When AlPtCu₂ (P2/m, monoclinic) is calculated with DFT-PBE, the average distance from the Pt site to its 12 nearest neighbors is 2.681 Å.

When InAlN2 (P3m1) (+2.25% uniaxial strain along [1-100], other dimensions held) is calculated with PBE+D3(BJ), the effective mass of electrons is 0.14 m₀.

When NiAs-type manganese arsenide is calculated with LAK, the magnetic moment is 1.76 μB/atom. Experiment gives it a saturation moment per atom of 1.7 μB (NiAs type, 0 K).

We ran DFT-PBE on B2 CoAl (Pm-3m) (remark: without LO-TO splitting) and found that its highest-frequency Γ mode without LO–TO splitting is 330 cm^-1.

When Ti5NbC3N3 (Cm) is calculated with DFT-PBEsol, the DOS within ~0.4 eV of E_F is 0.325 states/eV per atom.

When NaCa2Nb3O10 (P4/mmm) is calculated with DFT-r2SCAN, the calculated E_g (direct) is 2.520 eV.

When Cd₄Sb₂Se (P6̄m2, hexagonal) is calculated with DFT-PBEsol, the volume is 33.1 A^3/atom.

When BaPbSn₂O₆ (P4/mmm, tetragonal) (at 10 GPa) is calculated with TPSS, the calculated electronic band gap is 2.15 eV.

We ran DFT-PBE on CSi₉ (Cm, monoclinic) (-1.2% uniaxial strain along [001]) and found that its volume is 17.9 A^3/atom.

We ran GFN1-xTB (tight binding) on GeSi5 (Pmma) and found that its effective mass of electrons is 0.35 m₀.

When RuFe (Pm3̄m, cubic) is calculated with SCAN (remark: doubtful), the volume is 12.8 A^3/atom.

We ran DFT-PBE on a 2D sheet of HfPtSe₄ and found that its calculated E_g (direct) is 0.756 eV.

When beta-tin nitride is calculated with PBE0@PBE, the calculated E_g (direct) is 2.008 eV. Experiment gives Sn3N4 (γ, spinel, Fd-3m) a band gap of 1.55 eV.

When hcp palladium (at 6 GPa) is calculated with DFT-r2SCAN, the volume is 14.6 A^3/atom. Experimentally, Pd (Fm-3m) at ambient pressure has a volume of 14.75 Å³/atom (diffraction).

We ran SevenNet-0 (machine-learned potential) on KLiTa₂O₆ (Amm2, orthorhombic) and found that its volume is 12.9 A^3/atom.

When ordered Sn₀.₃Si₀.₇ (R3m, rhombohedral) is calculated with DFT (LDA) (remark: doubtful: it includes the strain energy of another functional's geometry), the heat of formation is 0.15 eV atom⁻¹.

When calcium zirconate (P3m1, trigonal) (-2% biaxial strain in the (0001) plane) is calculated with DFT (LDA), the volume is 11.8 A^3/atom. Experimentally, unstrained CaZrO3 (Pm-3m) has a volume of 12.99 Å³/atom (diffraction).

We ran DFT-r2SCAN on ordered Zr₀.₂₅Ti₀.₇₅Si (Cmc2₁, orthorhombic) (+3% biaxial strain in the (100) plane) and found that its a is 7.199 Å, its length of lattice vector b is 10.47 Å, its lattice parameter c is 6.854 Å, its calculated density is 4.463 g/cm³, its average nearest-neighbour interatomic distance is 2.515 Å and its shortest Zr–neighbor distance in the first coordination shell is 2.674 Å.

We ran rev-vdW-DF2 on Si5C4Ge (R3m) and found that its volume is 12.6 A^3/atom.

When TaVN₂ (P6̄m2, hexagonal) (-2.4% biaxial strain in the (10-10) plane) is calculated with DFT-PBE, the calculated electronic band gap is 0.00 eV.

We ran DFT-PBEsol on InAlPAs (R3m, rhombohedral) (+1% biaxial strain in the (0001) plane) and found that its strain component in the direction normal to (0001) is -0.571 %.

When MnFePtNi (P4mm, tetragonal) is calculated with DFT (LDA), the magnetic moment is 1.80 μB/atom.

When L12 Ni₃Fe (Pm3̄m, cubic) is calculated with DFT-r2SCAN, the magnetic moment is 1.31 μB/atom. Measurements on it find a saturation moment per atom of 1.2 μB (Cu3Au type, ordered, approximate).

When ilmenite-type zinc metatitanate is calculated with DFT-PBEsol (remark: doubtful), the effective mass of electrons is 3.26 m₀.